crystal, symmetry, case, functional, remark, highest optical phonon frequency at Γ [1/cm], lab value
AuAgCd₂, Fm3̄m, same cell size and shape as AuAgZn₂, DFT-PBEsol, without LO-TO splitting, 205, -
α-cesium tin tribromide, -, "+2% strain along [110], no Poisson relaxation", PET-OMat-S (machine-learned potential), without LO-TO splitting, 55, -
AgTe, F-43m, -, PET-OMat-S (machine-learned potential), without LO-TO splitting, 139, -
PbBrI, F4̄3m, at a pressure of 4 GPa, PBE+D3(BJ), without LO-TO splitting, 120, -
CuInSe2, P-4m2, at 0.5 GPa, vdW-DF2, without LO-TO splitting, 182, CuInSe2 (I-42d) at ambient pressure: highest zone-centre phonon 212 cm⁻¹ (unpolarised far-infrared reflectivity)
Bi2Se2Te, -, "sheet, -0.8% biaxial strain in its plane", CHGNet 0.3.0 (machine-learned potential), without LO-TO splitting, 107, -
rock-salt zinc(II) sulfide, -, -, DFT (LDA), without LO-TO splitting, 113, "ZnS (F-43m): highest zone-centre phonon 278 cm⁻¹ (at 16 K, by Raman scattering)"
actinium nitride (AcN), P6₃mc, -, DFT (r2SCAN), without LO-TO splitting, 391, -
wurtzite AlP, P63mc, +1% biaxial strain in the (0001) plane, MACE-MPA-0 (machine-learned potential), without LO-TO splitting, 393, -
rhombohedral antimony, R3̄m, -, DFT (r2SCAN), without LO-TO splitting, 156, "highest zone-centre phonon 150.1 cm⁻¹ (rhombohedral beta-antimony, Raman microscopy)"
Sr₂HfZrO₆, Amm2, -, DFT-PBE, without LO-TO splitting, 759, -
Ga₂TeSe, P6₃mc, -, DFT (LDA), without LO-TO splitting, 296, -
FeIrNi2, Pmm2, -, MACE-MPA-0 (machine-learned potential), without LO-TO splitting, 248, -
4H-SiC, P63mc, "+3% uniaxial strain along [0001], other dimensions held", DFT-PBE, without LO-TO splitting, 846, "unstrained SiC (3C (zinc blende), F-43m): highest zone-centre phonon 797.5 cm⁻¹ (292 K, FTIR reflectance)"
Al2Cu, I4/mmm, at 3 GPa, EAM (force field), without LO-TO splitting, 329, -
ZnSiN2, R3m, -1.5% uniaxial strain along [11-20], PET-OMAD-S (machine-learned potential), without LO-TO splitting, 1002, -